DFT results

- CuSbS (Pnma): SevenNet-0 (machine-learned potential) modulus of rigidity (Hill average) 10.58 GPa, E_VRH 29.70 GPa, Voigt-Reuss-Hill Poisson ratio ν_VRH 0.403, aggregate compressional wave velocity VP 3.515 km/s, shear sound speed (polycrystalline) 1.417 km/s, elastic-constant Debye temperature TD 168.4 K
- MgNiSi (No. 62), (010)-oriented surface, 4.0 Å thick film: TM computed electronic band gap 0.00 eV
- CsLiCd3O4 (No. 8), (010)-oriented surface, 7.5 Å thick film: LDA electron affinity 3.74 eV
- La2Cu3CdSn4 (No. 115): PBEsol spectral reflectance at 589 nm 57.62 %, 589 nm refractive index 3.204, extinction coefficient κ (λ = 589 nm) 3.545, 193 nm refractive index 0.984, extinction coefficient κ (λ = 193 nm) 2.318
- SrTiPt2Al (I-4m2), Hg substituting for Al, 1 in 5: LDA (remark: doubtful: it includes the strain energy of another functional's geometry) substitutional energy 1.22 eV
- BaCa3Al8 (No. 156), Hf(Ca) defect (next to 12 Al, 3 Ba and 1 Ca), 1/9 substitution: PBEsol substitutional energy 0.86 eV
- MoPt (P4/mmm), (101) surface, 11.3 Å film: BEEF-vdW vacuum work function 5.22 eV
- B4P3As (No. 156), (11-20)-oriented surface, 4.8 Å thick film: LDA computed electronic band gap 0.15 eV
- Pt3NiCuAl7 (Amm2), neutral Al vacancy (site 4 of 5), 24-atom cell: r2SCAN average DOS within approximately ±0.4 eV of the Fermi level 0.403 states/eV per atom
- TiNb4C4 (I4/m): MACE-MPA-0 (machine-learned potential) lowest ω_opt(Γ) (< 0 if imaginary) 164.6 cm^-1
- La3NiIn5 (No. 157): HSEsol average DOS within approximately ±0.4 eV of the Fermi level 0.362 states/eV per atom
- Ag3SnSb (P21/m): vdW-DF2 volume 25.3 Å³ per atom
- V6Cr5Al (No. 71): vdW-DF-C09 average DOS within approximately ±0.4 eV of the Fermi level 0.922 states/eV per atom
- MnPt7Ge2 (No. 139): PBEsol net magnetic moment μ 0.42 μB/atom
- TaCoNi (No. 107), (100)-oriented surface, 7.8 Å thick film: MVS net magnetic moment μ 0.19 μB/atom
- VMoO5 (No. 8), (010)-oriented surface, 7.4 Å thick film: r2SCAN computed smallest valence-to-conduction band gap at the same k-point 0.242 eV [lab value: bulk VMoO5 (P4/n): band gap 1.6 eV (photoacoustic spectroscopy)]